Calculated properties

Within HSE06 hybrid DFT, marcasite cobalt disulfide is found to have a calculated band gap of 0.00 eV. Experimentally, CoS2 (Pa-3) has a band gap of 0 eV (a metal, no gap).